According to GW (G₀W₀@r²SCAN), cubic scandium(III) oxide in Ia3̄, no. 206 (start: r²SCAN) has a calculated bandgap of 6.54 eV. Measurements on it find an optical gap of 5.65 eV (polycrystal, Tauc analysis of the UV absorption edge).
According to r²SCAN+U, MnFeO₃ (manganese iron oxide) in Ibca, no. 73 has a ΔEf of -1.84 eV/atom.
According to DFT (r2SCAN), KBiTiVO₆ in Pma2, no. 28 has a K0 of 64 GPa.
At the hybrid DFT (HSE06) level, Na₂AgAuO₄ (sodium silver gold oxide) in P2/m, no. 10 (temperature: 300) shows a c-axis κl at T = 300 K obtained by solving the BTE at the HSE06 level of 3.66 W/m-K.
According to DFT (r2SCAN), the (113) facet of Ta-Mo compound TaMo₃ in P4/nmm, no. 129 has a surface formation energy of 3.33 J/m².
At the r²SCAN+rVV10 level, Hf₂Si₃ (hafnium silicide) in I4̄m2, no. 119 shows a magnetic moment of 0.00 μ_B/atom.
According to DFT (r2SCAN), La₂AlI₃ (lanthanum aluminum iodide) in P6̄m2, no. 187 has a V/N of 38.9 Å³/atom.
At the DFT (r2SCAN) level, Tl₃Sc₃Te₂Se₄ in C2/m, no. 12 shows a calculated bandgap of 0.86 eV.
According to DFT (r2SCAN), Sc12C5S7 in P-31m has a ρ_calc of 3.62 g/cm3, an E_compound − E_competing phases of 3 meV per atom, a cohesion energy of 6.12 eV/atom and a N(EF) of 0.23 per eV per atom.
At the the Bethe-Salpeter equation for an X-ray absorption spectrum (on r²SCAN's bands) level, trifluorosulfonium tetrafluoroborate in I23, no. 197 (element: S) shows a X-ray absorption cross section at the first maximum of the sulfur K edge from the Bethe–Salpeter equation of 1.47 Mb.
According to DFT (r2SCAN), Na₂LiTaNb₂O₆ in Cmcm, no. 63 has a ΔEf of -2.51 eV/atom.
According to DFT (r2SCAN), LaCuO2 in P63/mmc has a fully quasi-harmonic mean linear thermal expansivity at T = 300 K computed with r2SCAN of 3.4 ppm/°C, a r²SCAN fraction of the positive part of CTE(300 K) compensated by modes with γi < 0 of 48 %, a lowest principal thermal expansivity at 300 K from r²SCAN of 3.1 ppm/°C and a highest linear thermal expansivity over all directions at 300 K from r2SCAN of 3.6 ppm/°C.